According to DFT-PBE, Pb₂BiTaO₆ in P4/mmm (under 3 GPa) has a lattice constant a of 4.233 Å, a c of 8.513 Å, a ρ_calc of 9.802 g/cm³, an average distance from each atom to its closest neighbor of 2.231 Å, a shortest O–neighbor distance in the first coordination shell of 1.937 Å and a longest O–neighbour distance in the first coordination sphere of 2.116 Å.
At the DFT-PBE level, GaAl7N8 in P3m1 (at 3 GPa) shows a mean atomic volume of 10.6 Å3/atom.
At the SevenNet-l3i5 (machine-learned potential) level, SnGeS₃Se in P1 shows a lowest optical-branch frequency at the BZ center (negative for an imaginary mode) of 57.06 cm-1.
At the DFT-PBEsol level, TiWO₅ in Pm (under 7.5 GPa) (remark: doubtful) shows a CBM effective mass of 0.68 m0.
At the DFT-PBE level, BaCaNb₂O₆ in P4/mmm (remark: doubtful) shows an average DOS within approximately ±0.2 eV of the Fermi level of 0.259 states/eV per atom.
According to PET-OMat-S (machine-learned potential), Ni₃SeO₆ in R3 (remark: not the ground state) has a compression modulus of 160 GPa.
According to HSE06@PBE, YAlO₃ in Imma (+2% biaxial strain parallel to (001)) has a computed smallest direct gap of 6.378 eV.
According to DFT-PBE, Ba2LaSbO6 in R-3 (-2% biaxial strain in the (0001) plane) has a lowest optical-branch frequency at the BZ center (negative for an imaginary mode) of -47.99 cm-1.
According to MEAM (force field), CoCu in Pmm2 has a G_VRH of 66.77 GPa, a polycrystalline Young's modulus (Hill) of 176.9 GPa, an isotropic Poisson ratio (VRH) of 0.325, a polycrystalline P-wave velocity of 5.424 km/s, a polycrystalline transverse sound velocity of 2.764 km/s and a Debye temperature from elastic constants of 406.9 K.
At the DFT-PBEsol level, A15 Nb₃Au (keeping the Nb₃Rh lattice) shows an average distance from each atom to its closest neighbor of 2.628 Å and an average Au-site bond length (12 nearest neighbors) of 2.854 Å.
At the DFT (LDA) level, corundum V₂O₃ in R3̄c shows a mean atomic volume of 9.1 Å3/atom. Experimentally, it has a volume of 9.88 Å³/atom (diffraction).
At the PET-OMat-S (machine-learned potential) level, TiMoCN in R3m shows a lowest optical-branch frequency at the BZ center (negative for an imaginary mode) of 143.1 cm-1.
At the HSE06@PBE level, Sn₃SSe₅ in P3m1 shows a computed bandgap of 1.07 eV. In the lab, Sn3SSe5 (alloy, P-3m1) shows an optical gap of 1.41 eV (300 K, piezoreflectance).
At the DFT-r2SCAN level, K₂OsBr₆ in Fm3̄m shows a mean atomic volume of 30.8 Å3/atom. Measurements on it find a volume of 30.35 Å³/atom (diffraction).
At the DFT (LDA) level, AuVO₂ in R3̄m ((0001)-layered antiferromagnetic order) shows a net magnetic moment μ of 0.00 μ_B/atom.
According to DFT-PBEsol, pyrochlore La₂Ti₂O₇ (+2% biaxial strain parallel to (110)) has a total energy per atom referenced to zero strain of 10.07 meV per atom and a mean in-plane stress σ∥ (positive = tensile) of 6.440 GPa.